At the GFN1-xTB (tight binding) level, Ge5C3 (P-43m) shows a cell volume per atom of 15.3 Å³/atom.

At the GGA-PBEsol level, Au5CdP (P4/mmm) shows a cell volume per atom of 17.6 Å³/atom.

At the sX-LDA level, Na3VTe4 (R3m) (at 4.5 GPa) shows a cell volume per atom of 25.0 Å³/atom.

At the GGA-PBEsol level, pilsenite (Bi4Te3) (R-3m) shows a cell volume per atom of 33.7 Å³/atom. When it is measured, the volume is 34.22 Å³/atom (diffraction).

At the LDA level, face-centered cubic Ag shows a cell volume per atom of 16.3 Å³/atom. Experiment gives it a volume of 17.05 Å³/atom (293 K, diffraction).

At the WC level, ZnGeO3 (Amm2) shows a cell volume per atom of 14.4 Å³/atom.

At the r²SCAN level, NbBaS3 (Pm-3m) shows a cell volume per atom of 23.2 Å³/atom.

At the PET-OMat-S (machine-learned potential) level, Zr12ScAl5N6 (P-62m) shows a cell volume per atom of 16.8 Å³/atom.

At the GGA-PBEsol level, Zn6S2Te3Se (P1) (under an applied pressure of 2 GPa) shows a cell volume per atom of 23.1 Å³/atom.

According to Stillinger-Weber (force field), ordered ZnS0.2Te0.8 (Imm2) has a cell volume per atom of 26.5 Å³/atom.

According to GGA-PBEsol, hexagonal SnNi3 (+2% [11-20] uniaxial strain) has a cell volume per atom of 12.5 Å³/atom. In the lab, unstrained SnNi3 (P63/mmc) shows a volume of 12.89 Å³/atom (diffraction).

At the LDA level, RuAuF6 (R-3) shows a cell volume per atom of 12.3 Å³/atom.

At the HSE level, TaGaO4 (P1) shows a cell volume per atom of 10.8 Å³/atom.

According to r²SCAN, Fe5Si (P-62m) (+0.5% biaxial strain in the (0001) plane) (remark: doubtful) has a cell volume per atom of 11.8 Å³/atom.

At the HSE level, Rb3RhH6 (Fm-3m) (at 6 GPa) shows a cell volume per atom of 14.0 Å³/atom.

According to rSCAN, SnV2 (I4/mmm) has a cell volume per atom of 15.7 Å³/atom.

According to HSE, RbSeO2F (P2_1/m) (under biaxial strain of +0.8% in the (001) plane) has a cell volume per atom of 21.6 Å³/atom.

At the GGA-PBEsol level, Cu4SrGe3 (P4/mmm) shows a cell volume per atom of 16.6 Å³/atom.

At the SevenNet-l3i5 (machine-learned potential) level, ZnKAs (P6_3/mmc) shows a cell volume per atom of 27.5 Å³/atom. In experiments on ZnKAs (P63/mmc), the volume is 26.43 Å³/atom (diffraction).

According to GGA-PBEsol, BiPt6Sc (P4/mmm) has a cell volume per atom of 16.4 Å³/atom.

According to HSEsol, LaNiO3 (Imma) has a cell volume per atom of 10.7 Å³/atom. In the lab, LaNiO3 (R-3c) shows a volume of 11.25 Å³/atom (diffraction).

At the r²SCAN level, ordered TiMo0.5W0.5Ag3Al3 (Fmmm) (-2.4% [010] uniaxial strain) shows a cell volume per atom of 16.1 Å³/atom.

At the SevenNet-l3i5 (machine-learned potential) level, ordered Fe3Al2.5Ga1.5 (Pm) shows a cell volume per atom of 13.4 Å³/atom.

According to HSE, ordered Hf0.5Ti0.5Zr2Si2 (P4/m) has a cell volume per atom of 18.0 Å³/atom.